First-principles data

r2SCAN + spin-orbit coupling gives triclinic Ac₂Li₆O₇ (P1̄, triclinic) a r2SCAN E_g w/ SOC of 3.75 eV.
r2SCAN + spin-orbit coupling predicts that hexagonal La₃NaS₇Si (P6₃, hexagonal) has a r2SCAN E_g w/ SOC of 2.37 eV.
r2SCAN + spin-orbit coupling gives monoclinic GaK₅Sn₂ (P2₁/m, monoclinic) a r2SCAN E_g w/ SOC of 0.41 eV.
r2SCAN + spin-orbit coupling predicts that orthorhombic O₇P₂PdSr (Imma, orthorhombic) has a r2SCAN E_g w/ SOC of 0.93 eV.
r2SCAN + spin-orbit coupling gives hexagonal BaO (P6₃/m, hexagonal) a r2SCAN E_g w/ SOC of 1.55 eV. As measured, BaO (Fm-3m) has a band gap of 3.8 eV.
r2SCAN + spin-orbit coupling gives monoclinic ordered Ba₀.₂Ca₀.₈Se (C2/m, monoclinic) a r2SCAN E_g w/ SOC of 2.26 eV.
r2SCAN + spin-orbit coupling gives RbTiIO6 (P312) a r2SCAN E_g w/ SOC of 2.57 eV.
r2SCAN + spin-orbit coupling gives orthorhombic As₄K₇Ta (Pmn2₁, orthorhombic) a r2SCAN E_g w/ SOC of 1.67 eV. Experiment gives it a band gap of 1.8 eV.
r2SCAN + spin-orbit coupling predicts that Ge2Sb2Se5 (P-3m1) has a r2SCAN E_g w/ SOC of 0.26 eV.
r2SCAN + spin-orbit coupling gives monoclinic K₃La₂Se₆Y (C2/m, monoclinic) a r2SCAN E_g w/ SOC of 2.40 eV.
r2SCAN + spin-orbit coupling predicts that monoclinic Bi₄O₇Pd (C2/m, monoclinic) has a r2SCAN E_g w/ SOC of 0.17 eV.
r2SCAN + spin-orbit coupling predicts that NaAuThSe3 (Cmcm) has a r2SCAN E_g w/ SOC of 1.64 eV.